Computed values

SrAg4Ge2 in Cmmm
functional: HISS
density of states within about 0.2 eV of the Fermi energy: 0.290 states/eV per atom

rhombohedral SrPtAl2 in R-3m
functional: PBEsol
density of states within about 0.2 eV of the Fermi energy: 0.708 states/eV per atom
mean Fermi velocity ⟨vF⟩: 4.114 10⁵ m/s

YHfNi2Al4 in Amm2, (010) surface, 8.1 Å film
functional: AM05
density of states within about 0.2 eV of the Fermi energy: 0.570 states/eV per atom

Sr2Mn3As2O2 in I4/mmm
functional: PBEsol
density of states within about 0.2 eV of the Fermi energy: 0.474 states/eV per atom
spin polarization near EF: -15.93 %
highest spin magnetic moment among all atomic sites: 3.269 Bohr magnetons
measured: ordered moment 3.5 μB (for Mn, 4 K, neutron powder diffraction)

tetragonal Y2ScRh3 in P4/mmm, (1 0 1) facet, 9.4 Å film
functional: r2SCAN
remark: doubtful
density of states within about 0.2 eV of the Fermi energy: 0.525 states/eV per atom

Mo6Cr7 in R-3m, (10-11) surface, 12.3 Å film
functional: HSE06
density of states within about 0.2 eV of the Fermi energy: 0.660 states/eV per atom

tetragonal BaScSi in P4/nmm, (1 0 0) facet, 4.8 Å film
functional: r2SCAN
density of states within about 0.2 eV of the Fermi energy: 1.564 states/eV per atom

cubic RuCoCuAl in F-43m, (1 1 0) facet, 8.2 Å film
functional: PBEsol
density of states within about 0.2 eV of the Fermi energy: 1.002 states/eV per atom
spin polarization near EF: -48.42 %
highest spin magnetic moment among all atomic sites: 1.565 Bohr magnetons

monoclinic ordered In0.75Al0.25Sb in C2/m, (1 0 0) facet, 21.0 Å film
functional: LDA
density of states within about 0.2 eV of the Fermi energy: 0.506 states/eV per atom

MgY4In3, slab model of the (100) surface, about 10 Å thick ({110} on the underlying cubic axes), with Hg for the outermost In
functional: r2SCAN
density of states within about 0.2 eV of the Fermi energy: 0.788 states/eV per atom

hexagonal YNb2B6 in P6/mmm, (10-10) facet, 4.7 Å film
functional: HSE06
density of states within about 0.2 eV of the Fermi energy: 0.394 states/eV per atom

tetragonal YCo4Sn2Ge4 in I-42m, (1 0 0) facet, 9.8 Å film
functional: HSE12s
density of states within about 0.2 eV of the Fermi energy: 0.236 states/eV per atom

tetragonal NbCu2 in I4/mmm
functional: r²SCAN+SOC
density of states within about 0.2 eV of the Fermi energy: 0.708 states/eV per atom
mean Fermi velocity ⟨vF⟩: 5.786 10⁵ m/s

hexagonal CoSn8 in P-62m, (10-10) facet, 20.8 Å film
functional: r²SCAN+rVV10
density of states within about 0.2 eV of the Fermi energy: 0.510 states/eV per atom

UCuAs2 in P4/nmm, (100) surface, 7.8 Å film
functional: PBEsol
density of states within about 0.2 eV of the Fermi energy: 1.680 states/eV per atom
spin polarization near EF: 87.38 %
highest spin magnetic moment among all atomic sites: 1.859 Bohr magnetons

cubic HfRhNiSn in F-43m
functional: r2SCAN
density of states within about 0.2 eV of the Fermi energy: 0.629 states/eV per atom
mean Fermi velocity ⟨vF⟩: 3.552 10⁵ m/s

orthorhombic GeSi3C3Sn in Amm2, (0 1 0) facet, 13.8 Å film
functional: r2SCAN
remark: doubtful
density of states within about 0.2 eV of the Fermi energy: 0.268 states/eV per atom

tetragonal Sc4Ge2O in I4/mmm
functional: LDA
density of states within about 0.2 eV of the Fermi energy: 1.063 states/eV per atom

tetragonal Pt2Cu3 in P42/m, (0 0 1) facet, 7.6 Å film
functional: r²SCAN+SOC
density of states within about 0.2 eV of the Fermi energy: 0.677 states/eV per atom

hexagonal SrPtSb in P-6m2, (11-20) facet, 9.0 Å film
functional: PBEsol
density of states within about 0.2 eV of the Fermi energy: 0.707 states/eV per atom

La3Cu in Pnma, (100) surface, 10.5 Å film
functional: PBEsol
density of states within about 0.2 eV of the Fermi energy: 1.345 states/eV per atom

tetragonal MgHf2Ir3 in P4/mmm
functional: HSEsol
remark: doubtful
density of states within about 0.2 eV of the Fermi energy: 0.292 states/eV per atom

tetragonal La3AuZn2 in P4/mmm, (1 1 0) facet, 10.5 Å film
functional: HSE06
density of states within about 0.2 eV of the Fermi energy: 0.660 states/eV per atom

tetragonal La4YCu5 in P4/mmm, (1 1 0) facet, 5.0 Å film
functional: r2SCAN
density of states within about 0.2 eV of the Fermi energy: 1.213 states/eV per atom

Sc3RhNi2 in P4/mmm, (101) surface, 9.0 Å film
functional: HSE06
remark: doubtful
density of states within about 0.2 eV of the Fermi energy: 0.439 states/eV per atom

LaRhPdSbAs, (100) film, about 9 Å thick (on the ordered crystal's own axes)
functional: r2SCAN
density of states within about 0.2 eV of the Fermi energy: 0.540 states/eV per atom

HfAu2Zn, slab model of the (110) surface, about 9 Å thick, with Mn for the outermost Hf
functional: r2SCAN
density of states within about 0.2 eV of the Fermi energy: 0.379 states/eV per atom
spin polarization near EF: -14.01 %
highest spin magnetic moment among all atomic sites: 4.502 Bohr magnetons

Pt2AgGa2 in P4/mbm
functional: optB88-vdW
density of states within about 0.2 eV of the Fermi energy: 0.224 states/eV per atom

tetragonal Ti2WAl in P4/mmm, (1 1 0) facet, 4.6 Å film
functional: PBEsol
density of states within about 0.2 eV of the Fermi energy: 1.315 states/eV per atom

NbNi4 in Imma, (100) surface, 7.6 Å film
functional: HSE06
density of states within about 0.2 eV of the Fermi energy: 0.452 states/eV per atom

TiTaFeCo in F-43m
functional: vdW-DF2
density of states within about 0.2 eV of the Fermi energy: 0.802 states/eV per atom
mean Fermi velocity ⟨vF⟩: 3.359 10⁵ m/s
spin polarization near EF: 55.46 %
highest spin magnetic moment among all atomic sites: 1.037 Bohr magnetons

tetragonal NbSn2 in I4/mmm, (0 0 1) facet, 18.5 Å film
functional: HSEsol
density of states within about 0.2 eV of the Fermi energy: 0.372 states/eV per atom